SCAN run on Sb3AlPAs3 in Pm, on the lattice of In3AlPAs3 finished: calculated band gap = 0.00 eV
HSE06@PBE run on tetragonal O6PbSnZr2 in #123 finished: calculated band gap = 3.10 eV
HSE06@PBE run on argutite (germania), at a pressure of 16 GPa finished: calculated band gap = 4.59 eV; vs expt.: GeO2 (rutile, P42/mnm) at ambient pressure: band gap = 4.6 eV
DFT-HSE06 run on HfZr2TiO8 in I-42m, -3% biaxial strain in the (110) plane, other dimensions held finished: calculated band gap = 5.14 eV
DFT-PBE run on rhombohedral PbSeTeZn in #160 finished: calculated band gap = 0.94 eV
DFT-PBEsol run on monoclinic AlAs2In3N2 in #6 finished: calculated band gap = 0.00 eV
HSE06@PBE run on trigonal Cd3Te4Zn in #156 finished: calculated band gap = 1.32 eV
LAK run on shandite-type Ni3Sn2S2 in R-3m, at 5 GPa finished: calculated band gap = 0.00 eV; vs expt.: Ni3Sn2S2 (R-3m) at ambient pressure: band gap = 0 eV (metallic, no gap)
rev-vdW-DF2 run on trigonal Bi2GeSb2Te7 in #156, applied [1-100]–[0001] shear of +1.5% finished: calculated band gap = 0.25 eV
DFT-PBEsol run on SnTi3O8 in P-4 finished: calculated band gap = 3.64 eV
AM05 run on trigonal Li5NaP2 in #156 finished: calculated band gap = 0.86 eV
LDA+SOC run on hexagonal AgIn in #187, +0.75% [11-20] uniaxial strain finished: calculated band gap = 0.00 eV